DFT results

V5GaAl2 in I4/mmm, (100)-oriented surface, 9.1 Å film by HISS => workfunction 4.42 eV
Cd5Se3Te2 in I-4m2 by HISS => theoretical smallest direct gap 1.651 eV [measured: CdSe0.6Te0.4 (hexagonal, P63mc): band gap 1.55 eV (film, optical absorption)]